Calculated properties

At the r²SCAN level, a (0 1 0) slab of ordered Zr0.75Ti0.25SnO3 (Pm) shows a surface energy of 1.1 J/m2.
At the r²SCAN level, Ca8Zr3RuO16 (C2/m) shows a density of 4.34 g/cm³, an energy above competing phases of 10 meV/atom and a cohesive energy of 6.26 eV/atom.
According to r2SCAN+rVV10, the (0001) surface of MgGeBr4 (R-3m) has a surface energy of 0.1 J/m2.
At the HSE06, with r2SCAN's spin-orbit correction level, ordered MoTe0.5Se1.5 (P2_1/m) (light: sun, lifetime: 1, gap: HSE06, bands: semilocal) shows a calculated band gap in the cell of 1.18 eV. In the lab, MoTe0.5Se1.5 (alloy, P63/mmc) shows an optical gap of 1.42 eV (1 layer, photoluminescence peak).
At the r2SCAN with spin-orbit coupling level, KZnSb (P6_3/mmc) shows a share of Rashba's pattern in the conduction edge's spins in r2SCAN of 0.00 % and a valley splitting of the valence edge in r2SCAN of 0.000 meV.
According to PBEsol, Zr5Sb4 (P6_3/mcm) has a density of 8.09 g/cm³, an energy above competing phases of 40 meV/atom and a states at Fermi level of 0.69 per eV per atom.
According to RPBE, a (1 0 1) slab of LuMnRu (Imma) has an adsorption energy of H by RPBE of -0.42 eV, an adsorption energy of CO by RPBE of -2.249 eV and an adsorption energy of H less that of CO by RPBE of 1.82 eV.
At the r²SCAN level, Ta4ZnB (P4/nbm) shows a shear modulus of 151 GPa and a Young's modulus of 370 GPa.
According to r2SCAN+rVV10, orthorhombic BaCu2Se2 has an elongation of the equilibrium shape of 1.06, a flatness of the equilibrium shape of 1.084, a share of the equilibrium shape on its main form of face of 26 %, a mean surface energy of the equilibrium shape of 0.70 J/m², a formation energy of a 5 nm particle of -0.944 eV per atom and a sphericity of the equilibrium shape of 0.94.
At the revTPSS level, WGe2 (Pnma) shows a density of 11.78 g/cm³ and a states at Fermi level of 0.13 per eV per atom. As measured, WGe2 (MoSi2 type, I4/mmm) has a density of 12.1 g/cm³ (X-ray density, Ge-rich limit of homogeneity range, X-ray powder diffraction).
At the HSE06 level, SnWO4 (Pnna) shows a calculated least direct gap of 2.11 eV and a calculated band gap with spin-orbit coupling of 2.00 eV. As measured, it has a band gap of 1.7 eV (α (orthorhombic), indirect, approximate). As measured, SnWO4 (β, P213) has a band gap of 2.7 eV (approximate).
At the r²SCAN level, Sc5Ir4Ag (P4/mmm) shows a formation energy of -1.0 eV/atom.
According to r²SCAN, ScNbN2 (P63/mmc) has a shear modulus of 203 GPa and a Young's modulus of 491 GPa.
According to r2SCAN+rVV10, bixbyite In2O3 (Ia-3) has a density of 7.09 g/cm³, an energy above competing phases of -525 meV/atom and a cohesive energy of 4.65 eV/atom. When In2O3 (Ia-3) is measured, the density is 7.18 g/cm³ (bcc) and the cohesive energy is 4.46 eV per atom (heats of formation).
At the QSGW with the vertex level, defect chalcopyrite CdGa2Te4 shows a band gap by QSGW with the vertex of 2.38 eV and a least direct gap by QSGW with the vertex of 2.38 eV.
At the HSE06 level, Sr5Ga6O14 (Cmc2_1) shows a volume of 15 Å³/atom.